D024 HfPt₃ in P6₃/mmc, no. 194
functional: DFT (r2SCAN)
volume per atom: 16.1 Å³/atom
expt.: volume 15.83 Å³/atom (diffraction)

La4Y2Cu3P3O6 in Cmc21
functional: DFT (r2SCAN)
volume per atom: 17.0 Å³/atom

orthorhombic AcTe₃ in Cmcm, no. 63
functional: vdW-DF-cx
volume per atom: 33.4 Å³/atom

tetragonal RuW₅N₆ in I4/mmm, no. 139
functional: DFT (r2SCAN)
volume per atom: 11.3 Å³/atom

monoclinic KGeSi₂As₃ in C2/m, no. 12
functional: r2SCAN+rVV10
volume per atom: 25.8 Å³/atom

Pt7RhO15F in Pm
functional: B3LYP
volume per atom: 11.1 Å³/atom

orthorhombic BiTe₃ in Cmcm, no. 63
functional: r2SCAN+D4
volume per atom: 31.5 Å³/atom

CuGe2N3 in Cmc21
functional: DFT (r2SCAN)
volume per atom: 11.2 Å³/atom

InSb31O48 in P1
functional: r2SCANh
volume per atom: 17.0 Å³/atom

rhombohedral Cu₂Mn₄Ta₄O₁₅ in R3̄c, no. 167
functional: r2SCAN+U
volume per atom: 12.0 Å³/atom

rhombohedral PdSb₂(PO₄)₂(P₂O₇)₂ in R3̄, no. 148
functional: r2SCAN+rVV10
volume per atom: 12.5 Å³/atom

orthorhombic PdRuSbTe₃ in Pca2₁, no. 29
functional: r2SCAN+rVV10
volume per atom: 22.8 Å³/atom